Calculated properties

Crystal  Symmetry  System  observed  Theory  Remark  Result
Ta4Co  I4/m  -  -  MACE-MPA-0 (machine-learned potential)  -  formation energy per atom -0.02 eV atom⁻¹
Mg2SnO4  Cmc21  -  -  GW (G₀W₀@HSE06)  -  calculated band gap 5.30 eV
BFe  Cmcm  uniaxially strained by +1.5% along [010]  unstrained BFe (Pnma): volume = 8.23 Å³/atom (300 K, diffraction)  CHGNet 0.3.0 (machine-learned potential)  -  average volume per atom 8.0 Å³/atom
high-pressure clinoenstatite (MgO3Si)  -  (100) plane strained biaxially by -1%  unstrained MgO3Si (Pbca): volume = 10.43 Å³/atom (diffraction)  r2SCAN  -  average volume per atom 9.9 Å³/atom
Co2Mn2Ni6PdPt5  Fmm2  -  -  r2SCAN  -  formation energy per atom -0.25 eV atom⁻¹
Bi4La5Sb  Immm  -  -  PET-OMat-S (machine-learned potential)  without LO-TO splitting  highest-frequency Γ mode without LO–TO splitting 125 1/cm
Be2BO3H  R-3c  -  -  HSE06  -  average volume per atom 9.5 Å³/atom
AgBiCu  I4/mmm  -  -  LDA  -  softest optical mode frequency at q = 0 (negative if unstable) 40.42 1/cm
Nb2O12Y5  C2/m  (001) plane strained biaxially by -1%  -  PBEsol+DMFT  -  calculated band gap 0.00 eV
AgAu2FrK2P2  C2/m  -  -  r²SCAN0  -  strong-absorption onset (α = 10 μm⁻¹) 2.909 eV; reflectance at 589 nm 22.60 %; refractive index at 589 nm 2.812; Im(ñ) at 589 nm 0.000; refractive index at 193 nm 1.326; Im(ñ) at 193 nm 1.680
Cl  Pbca  under 6 GPa pressure  -  HSE06+D3  -  calculated band gap 3.47 eV
MgO6Sb2  P-421m  keeping the MgBi2O6 lattice  unstrained MgO6Sb2 (P42/mnm): optical gap = 4.3 eV (powder, optical)  HLE17  -  calculated band gap 0.00 eV